First-principles data

At the PBE+D3 level, Al<sub>3</sub>LuO<sub>6</sub> in R3 (biaxially strained by +2.25% in the (11-20) plane) shows an orientationally averaged effective hole mass (harmonic average) of 2.374 mₑ.

At the DFT-LDA level, Ti<sub>2</sub>ZrBa<sub>3</sub>O<sub>9</sub> in Pmm2 (remark: doubtful) shows an orientationally averaged effective hole mass (harmonic average) of 1.259 mₑ.

At the r2SCAN meta-GGA level, PbHfO2S in P4/mmm (at 6 GPa) (remark: doubtful) shows an orientationally averaged effective hole mass (harmonic average) of 0.280 mₑ.

According to DFT (PBE), yttrium scandate in P6<sub>3</sub>/mmc (ε_[1-100] = +0.8%, uniaxial) (remark: doubtful) has an orientationally averaged effective hole mass (harmonic average) of 1.418 mₑ.

At the DFT (PBE) level, ScNbO4 in Cmmm (-2.4% biaxial strain in the (010) plane) shows an orientationally averaged effective hole mass (harmonic average) of 2.224 mₑ, an elastic strain energy of 26.12 meV/atom and a ⟨σ<sub>∥</sub>⟩ (tension positive) of -14.95 GPa.

At the PBE+D3 level, wurtzite indium phosphide in P6<sub>3</sub>mc ((11-20) plane strained biaxially by -3%, remaining dimensions unchanged) shows an orientationally averaged effective hole mass (harmonic average) of 0.204 mₑ. Experiment gives InP (P63mc) a hole mass of 0.25 m_e (nanostructure, in the basal plane, magneto-photoluminescence up to 29 T).

According to TASK, KNaCl2 in P-3m1 (+0.75% biaxial strain in the (0001) plane) has an orientationally averaged effective hole mass (harmonic average) of 2.067 mₑ.

According to r2SCAN meta-GGA, ordered Si<sub>0.5</sub>Ge<sub>0.5</sub> in C2/c (under an applied pressure of 1 GPa) has an orientationally averaged effective hole mass (harmonic average) of 0.162 mₑ.

At the DFT (PBEsol) level, Sn2GeSiO8 in Pm shows an orientationally averaged effective hole mass (harmonic average) of 1.510 mₑ, a Hill-averaged shear modulus G<sub>H</sub> of 111.8 GPa and a VRH Young's modulus of 286.9 GPa.

According to DFT (PBEsol), ordered Al<sub>0.75</sub>Ga<sub>0.25</sub>P in P-43m (biaxially strained by -1.6% in the (111) plane) has an orientationally averaged effective hole mass (harmonic average) of 0.318 mₑ.

According to GLLB-SC, BaGe<sub>6</sub>N<sub>8</sub> in Imm2 has an orientationally averaged effective hole mass (harmonic average) of 1.601 mₑ.

At the DFT (PBEsol) level, a 2D form of BiSbSeTe<sub>2</sub> (biaxial in-plane strain ε = -3%) shows an orientationally averaged effective hole mass (harmonic average) of 0.244 mₑ, an elastic strain energy of 15.64 meV/atom and a mean normal membrane stress (tension positive) of -2.748 N/m.

According to DFT (PBE), Lu2GeSiO7 in Pm (remark: doubtful) has an orientationally averaged effective hole mass (harmonic average) of 4.342 mₑ.

According to rev-vdW-DF2, WMo3Te8 in P-6m2 (remark: doubtful) has an orientationally averaged effective hole mass (harmonic average) of 1.615 mₑ.

At the DFT (PBEsol) level, Zr<sub>3</sub>CeO<sub>8</sub> in Amm2 (remark: doubtful) shows an orientationally averaged effective hole mass (harmonic average) of 1.908 mₑ.

At the TPSS level, ordered Hg<sub>0.4</sub>Mg<sub>0.6</sub>S<sub>0.8</sub>Se<sub>0.2</sub> in R3m (biaxially strained by +2% in the (0001) plane) shows an orientationally averaged effective hole mass (harmonic average) of 0.242 mₑ.